First-principles data

In experiments on undoped CuAlS2 (I-42d), the band gap is 3.5 eV (optical absorption and thermoreflectance). At the HSE level, Cr substituting for Cu in chalcopyrite CuAlS2 (I-42d) (1 in 10) shows a calculated widest gap near the Fermi level of 2.093 eV, a calculated gap between filled and empty levels of 2.093 eV, a net spin moment of the cell of 5 μB and a largest spin moment on one atom of 4.022 μB.

At the HSE level, Sr6Se2TeS3 (Cm) (remark: doubtful) shows an electron effective mass of 0.39 m_e.

At the GGA-PBEsol level, Ti7Cu3Al4 (P4mm) shows a density of states within about 0.4 eV of the Fermi level of 0.952 states/eV per atom.

According to SOGGA, orthorhombic ScSeTe (#63) has a calculated band gap of 0.00 eV.